First-principles data

| crystal | space group | system | functional | remark | calculated band gap [eV] | experimental value |
|---|---|---|---|---|---|---|
| ordered Hf0.5Zr0.5Se2 | C2/m | two-dimensional (2D) nanosheet, 4-layer | DFT-LDA | doubtful: the gap is so narrow that the bands may be crossed or inverted | 0.13 | - |
| PbTiCl6 | R3 | - | rev-vdW-DF2 | - | 2.01 | - |
| KLiN2Ti | P-4m2 | - | GW (G0W0 from PBEsol) | - | 3.00 | - |
| 1T-Se2Sn | - | two-dimensional (2D) nanosheet, 3-layer | HSEsol | - | 1.20 | bulk Se2Sn (P-3m1): band gap = 1.2 eV (300 K, optical absorption) |
| Ge2PbSi2Sn | P1 | - | vdW-DF-C09 | - | 0.00 | - |
| Bi2LaLi3 | - | (10-10)-oriented film, about 12 Å thick, with indium in place of the outermost lithium | hybrid DFT (HSE06) | - | 0.00 | - |
| ordered In0.4Ga0.4Al0.2P(11-20) surface | R3m | film thickness 7.9 Å | DFT (PBEsol) | - | 1.24 | - |
| ordered InAs0.25P0.75 | Amm2 | - | DFT (PBE) | doubtful: the gap is so narrow that the bands may be crossed or inverted | 0.13 | - |
| In3PAsSb | Cm | (010) surface, 6.5 Å film | DFT (PBEsol) | - | 0.33 | - |
| Mg5ZnO6 | C2/m | - | PBE0@PBE | - | 6.22 | - |
| C | Fmmm | sheet, 3 layers | hybrid DFT (HSE06) | - | 0.00 | C (graphene, P6/mmm): band gap = 0.26 eV (film, epitaxial monolayer on SiC, substrate-induced gap) |
| CdO3Sn2(100) surface | C2/m | film thickness 4.6 Å | DFT (r2SCAN) | - | 1.08 | - |
| otavite (CCdO3) | - | - | DFT (PBE) | - | 2.88 | - |
| ordered Cd0.75Hg0.25Te | P-43m | - | hybrid DFT (HSE06) | - | 0.98 | Cd0.75Hg0.25Te (alloy, F-43m): optical gap = 1.03 eV (film, electrodeposited, annealed at 300 C, optical absorption) |
| AlPbZr4(11-20) surface | P-6m2 | film thickness 10.0 Å | DFT (PBE) | - | 0.00 | - |
| rhombohedral MoS2 | - | two-dimensional (2D) nanosheet, 4-layer | HSE06@PBE | - | 1.39 | - |
| 2H ε-GaSe | - | two-dimensional (2D) nanosheet, 4-layer | HSE06@PBE | - | 1.80 | GaSe (trilayer, P-6m2): band gap = 2.3 eV (few layers, film, 3 layers, scanning tunnelling spectroscopy) |
| ordered Sn0.5Ge0.5Se0.5Te0.5 | Pm | two-dimensional (2D) nanosheet, thickness 1 layer | HSE06@PBE | - | 0.72 | - |
| ordered Zn0.5Cd0.5In2O4 | F-43m | - | DFT (PBEsol) | - | 1.06 | - |
| ordered Na0.5Li0.5BaCa2N | Amm2 | - | PBE+D3(BJ) | - | 0.00 | - |
| Al2CuMn(110) surface | P4/mmm | film thickness 7.9 Å | DFT-LDA | - | 0.00 | - |
| AsY | - | (001)-oriented film, about 12 Å thick, with scandium in place of the outermost yttrium | hybrid DFT (HSE06) | - | 0.00 | - |
| trirutile MgO6Ta2(100) surface | - | film thickness 7.1 Å | HSE06@PBE | - | 5.17 | bulk MgO6Ta2 (P42/mnm): band gap = 4.28 eV (absorption edge in optical transmission) |
| Ag | Fm-3m | (111) surface, 4.8 Å film | RPBE | - | 0.00 | bulk Ag (Fm-3m): band gap = 0 eV (a metal, no gap) |